Calculated properties

Formula & Space group & System & Method & Result & observed \\
\hline
WSe$_4$ & No. 8 & - & HSE & calculated E$_g$ 1.4 eV & - \\
Be2PdS3 & P42/mmc & - & r²SCAN & magnetic moment 0.0 Bohr magnetons per atom & - \\
LiAuGe & F-43m & - & r²SCAN & solar absorptance of a flat surface 20 %; −ε′/ε″ (633 nm) 2.63; power reflection coefficient at 633 nm 85 %; T$_{vis}$ (daylight, 10 nm thick film) 47 %; reflectance contrast between polarisations at 633 nm 0 points; principal plasma energy ratio ħω_p,mid/ħω_p,max 1 & - \\
SrNb$_2$O$_6$ & No. 60 & - & r2SCAN+rVV10 & atomic volume 13 A^3/atom & SrNb2O6 (P21/c): volume = 13.18 Å³/atom (diffraction) \\
Zr$_2$TiN$_3$ & No. 164 & - & PBEsol with the coupling to phonons & electronic heat capacity coefficient γ$_{el}$ 8.22 mJ/(mol K²) & - \\
B$_2$S$_3$ & No. 8 & - & HSE & calculated minimum direct energy gap 3.50 eV & - \\
Th3P4 & I-43d & - & phonons at Γ and the response to a field (r2SCAN) & total (electronic + ionic) dielectric constant passed to AMSET 34.5; effective polar optical phonon energy 36 meV & - \\
Li$_3$TlCl$_6$ & No. 5 & - & r2SCAN, of the electrons alone, at long wavelengths & birefringence magnitude 0.031; refraction index 1.831 & - \\
BaO & P63/mmc & - & DD-r2SCANH with spin-orbit coupling & DD-r2SCANH minimum direct gap minus fundamental gap 0.03 eV & - \\
LiGeBO$_4$ & No. 173 & - & r2SCAN+rVV10 & D$_{calc}$ 2.75 g/cm^3; cohesive energy E$_c$ 5.54 eV atom⁻¹ & - \\
Mg$_3$ZnO$_4$ & No. 139 & temperature: 300, carriers: holes, doping: 19 & r2SCAN's bands with HSE06's correction to the gap (without spin-orbit coupling) & calculated E$_{CBM}$ − E$_{VBM}$ of the bands used 4.40 eV & - \\
monoclinic Cu$_2$SiS$_3$ & No. 9 & - & r2SCAN+rVV10 & D$_{calc}$ 4.04 g/cm^3; energy above the lowest-energy combination of other phases 3 meV atom⁻¹; cohesive energy E$_c$ 4.27 eV atom⁻¹ & density = 3.63 g/cm³ (low-temperature) \\